Measurements on SnSe (Fm-3m) find a volume of 27.27 Å³/atom (diffraction). According to DFT (PBE), SnSe (P-3m1) (NSP calculation) has a volume of 35.7 Å³ per atom. According to r²SCAN+rVV10, cubic TaCsO3 has a density of 8.73 g/cm³ and a cohesive energy of 6.24 eV/atom. According to r²SCAN+D4, 3R-NbSe2 (R3m) (remark: the magnetic order is undecided) has a magnetic moment of 0.30 μB per atom. At the r²SCAN+U+rVV10 level, Tl2MoCl5 (I4/mcm) shows a formation energy of -1.04 eV per atom. According to r²SCAN+rVV10, Cr3NiO6 (R3) has a density of 5.48 g/cm³ and a cohesive energy of 5.47 eV/atom. At the DFT (r2SCAN) level, Cu2ZnO3 (F222) shows a formation energy of -1.01 eV per atom. At the r²SCAN+rVV10 level, Tl4NaO2Br (C2/c) shows a volume of 24.6 Å³ per atom. According to DD-RSH-CAM, Sc4N2S3 (Pnnm) has a theoretical excess of the least direct gap over the band gap by DD-RSH-CAM of 0.03 eV. At the DFT (PBE) level, MnCrAs (P4/nmm) shows a volume of 13.8 Å³ per atom. At the r²SCAN+U level, MnMgCs2F6 (P63mc) (remark: the magnetic order is undecided) shows a largest atomic moment of 4.28 μB, a magnetisation of 0.00 T and a lead of parallel spins over the best other order of 0.0 meV per magnetic atom. According to DFT (PBE), Sr2TmTaO6 (P21/c) (remark: 4f moments left out) has a magnetic moment of 0.00 μB per atom. At the PBEsol+U+V level, BeFeBF7 (P1) shows a d share of the valence-band top by PBEsol+U+V of 83 %, a mean U by linear response of 6.87 eV and a mean V to the ligands by linear response of 1.56 eV. At the r²SCAN+rVV10 level, Ga2AgNaO4 (I-4) shows a formation energy of -1.72 eV per atom. At the hybrid DFT (HSE06) level, PdLi2Si2 (R-3m) shows a theoretical band gap of 0.00 eV. At the DFT (r2SCAN) level, PtIrGd (Imma) shows a largest atomic moment of 7.12 μB, a magnetisation of 1.51 T, a size of the spin polarisation at Fermi level of 5 % and a lead of parallel spins over the best other order of 13 meV per magnetic atom. According to DFT (r2SCAN), α-ZrNI (Pmmn) has a formation energy of -1.65 eV per atom. According to DFT (PBE), WZnBa2O6 (Fm-3m) has a density of 7.47 g/cm³, an energy above competing phases of 6 meV/atom and a cohesive energy of 5.64 eV/atom. According to DFT (r2SCAN), AlNbNi2 (Fm-3m) has a volume of 13.2 Å³ per atom. According to DFT (PBE), antifluorite Li2S (Fm-3m) has a theoretical band gap of 3.39 eV. At the r²SCAN+rVV10 level, EuSO4 (I41/a) shows a largest atomic moment of 6.80 μB, a magnetisation of 1.09 T and a lead of parallel spins over the best other order of 1 meV per magnetic atom. According to DFT (r2SCAN), HfScAcBaO6 (P1) has a theoretical band gap of 4.58 eV. At the DFT (r2SCAN) level, InNiY (P-62m) shows a density of 7.26 g/cm³, a cohesive energy of 4.27 eV/atom and a states at Fermi level of 0.88 per eV per atom. According to DFT (r2SCAN), Be4CoB (F-43m) has a formation energy of 0.11 eV per atom. According to hybrid DFT (HSE06), Nb2Tl2O7 (Imma) has a theoretical least direct gap of 0.84 eV and a density of 7.86 g/cm³.